TiTaC (space group I41md) was studied in SevenNet-l3i5 (machine-learned potential), where its incompressibility equals 166 GPa.

Within r2SCAN+rVV10, GeSe (space group Cmc21) (with the lattice vectors of SiSe) is found to have a theoretical band-gap energy of 0.32 eV. When unstrained GeSe (Pnma) is measured, the band gap is 1.2 eV (optical).

KInSe2 (space group P-3m1) was studied in r2SCAN+D3(BJ), where its E_form equals -1.08 eV/atom.

HgZn3STe3 (space group P3m1) (+1.6% biaxial strain in the (10-10) plane) was studied in Stillinger-Weber (force field), where its average volume per atom equals 27.5 A^3/atom.

Within r2SCAN0, Pb4SSeTe2 (space group R3m) is found to have a theoretical direct band gap of 2.698 eV.

Sn4TiS4Se6 (space group P3m1) ((0001)-plane biaxial strain: +0.75%) was studied in HSE06+D3(BJ), where its average volume per atom equals 23.0 A^3/atom.

Within hybrid DFT (HSE06), Sc3Pd2Cu (space group P4/mmm) is found to have an E_form of -0.79 eV/atom.

Within hybrid DFT (HSE06), CrCdGaF6 (space group P312) (remark: doubtful: two programs disagree under PBEsol) is found to have a c-axis lattice parameter of 5.444 angstrom and an average distance from the Ga site to its 6 nearest neighbors of 2.670 angstrom.